Computed values

ordered Mg$_{0.5}$Zn$_{0.5}$O (P6$_{3}$mc, hexagonal) by PET-OMAD-S+D3(BJ) (machine-learned potential) → volume 11.6 Å³ per atom
WSiC$_{2}$ (R3m, rhombohedral) by PET-OMAD-S (machine-learned potential) → volume 11.5 Å³ per atom
CsAu (Pm-3m, cubic) by PET-OMAD-S (machine-learned potential) → volume 36.0 Å³ per atom [observed: volume 38.60 Å³/atom (293 K, diffraction)]
alpha-quartz SiO$_{2}$ (P3$_{1}$21, trigonal), under biaxial strain of +0.5% in the (0001) plane by PET-OMat-S+D3(BJ) (machine-learned potential) → volume 12.8 Å³ per atom [observed: unstrained SiO2 (P3221): volume 13.03 Å³/atom (diffraction)]
TlCd (P4/mmm, tetragonal) by PBEsol → volume 25.2 Å³ per atom
L21 HfNi$_{2}$Al by PBEsol → volume 13.6 Å³ per atom
HfNbC$_{2}$ (R-3m, rhombohedral) by MACE-MPA-0 (machine-learned potential) → volume 11.9 Å³ per atom
YPd$_{2}$Si$_{2}$ (I4/mmm, tetragonal) by PBEsol → volume 16.6 Å³ per atom
zinc-blende BeSe (F-43m, cubic) by GFN1-xTB (tight binding) → volume 17.0 Å³ per atom
hexagonal diamond Si, under biaxial strain of +1% in the (0001) plane by PBE → volume 20.8 Å³ per atom [observed: unstrained Si (Fd-3m): volume 20.02 Å³/atom (298 K, diffraction)]
wurtzite BN, under biaxial strain of -2.4% in the (10-10) plane by r2SCAN → volume 5.7 Å³ per atom [observed: unstrained BN (F-43m): volume 5.91 Å³/atom (diffraction)]
ordered Sc$_{0.5}$Al$_{0.5}$N (C2/m, monoclinic) by BLYP → volume 12.2 Å³ per atom
B$_{6}$P (R-3m, rhombohedral), under biaxial strain of -1.2% in the (0001) plane by WC → volume 8.5 Å³ per atom
BaAlGeH (P3m1, trigonal), under biaxial strain of -2% in the (0001) plane by PBEsol → volume 20.2 Å³ per atom [observed: unstrained BaAlGeH (P3m1): volume 21.32 Å³/atom (300 K, diffraction)]
SrSn (Cmcm, orthorhombic) by LAK → volume 36.3 Å³ per atom [observed: volume 33.92 Å³/atom (diffraction)]
TaN (P-62m, hexagonal), at 6 gigapascals by PBEsol → volume 11.0 Å³ per atom [observed: TaN (P-62m) at ambient pressure: volume 11.34 Å³/atom (diffraction)]
zinc-blende GaSb (F-43m, cubic) by PBEsol → volume 28.5 Å³ per atom
hcp Y (P6$_{3}$/mmc, hexagonal) by PBE → volume 32.7 Å³ per atom [observed: volume 33.18 Å³/atom (diffraction)]
RuO$_{2}$ (P4$_{2}$/mnm, tetragonal), under biaxial strain of +3% in the (001) plane by MACE-MPA-0 (machine-learned potential) → volume 11.2 Å³ per atom [observed: unstrained RuO2 (P42/mnm): volume 10.45 Å³/atom (diffraction)]
ScGaN2 (P3m1), -2% biaxial strain in the (0001) plane by PBEsol → volume 12.5 Å³ per atom
antifluorite Li$_{2}$Se, uniaxially strained by +0.8% along [001] by r2SCAN → volume 18.0 Å³ per atom [observed: unstrained Li2Se (Fm-3m): volume 18.05 Å³/atom (diffraction)]
AlB2-type YB$_{2}$, under biaxial strain of -2.4% in the (0001) plane by WC → volume 11.5 Å³ per atom [observed: unstrained YB2 (P6/mmm): volume 12.12 Å³/atom (diffraction)]
ordered Ga$_{0.5}$Al$_{0.5}$Sb (P-4m2, tetragonal), under biaxial strain of +1.5% in the (001) plane by PBEsol → volume 29.4 Å³ per atom
delafossite CuGaO2 (R-3m) by vdW-DF-cx → volume 11.2 Å³ per atom [observed: volume 11.32 Å³/atom (diffraction)]
Ga$_{4}$PN$_{3}$ (P-43m, cubic) by PET-OMAD-S (machine-learned potential) → volume 13.3 Å³ per atom
TiSiC$_{2}$ (R3m, rhombohedral) by PET-OMat-S (machine-learned potential) → volume 11.9 Å³ per atom
rock-salt AgCl, initial structure: rock salt by PBEsol → volume 20.2 Å³ per atom [observed: volume 21.33 Å³/atom (diffraction)]
ordered Sn$_{0.25}$Si$_{0.75}$ (P3m1, trigonal) by r2SCAN → volume 23.4 Å³ per atom
SrSi$_{2}$ (R-3m, rhombohedral) by PBEsol → volume 24.3 Å³ per atom [observed: SrSi2 (P4332): volume 23.04 Å³/atom (diffraction)]
wurtzite AlN (P6$_{3}$mc, hexagonal), uniaxially strained by -1.5% along [1-100] by PET-MAD-S 1.6 (machine-learned potential) → volume 10.3 Å³ per atom [observed: unstrained AlN (P63mc): volume 10.43 Å³/atom (diffraction)]
ZrVWC$_{2}$ (R3m, rhombohedral) by PET-OMat-S (machine-learned potential) → volume 12.3 Å³ per atom
NaZnSb (P4/nmm, tetragonal) by PET-OMAD-S (machine-learned potential) → volume 23.8 Å³ per atom [observed: volume 24.61 Å³/atom (diffraction)]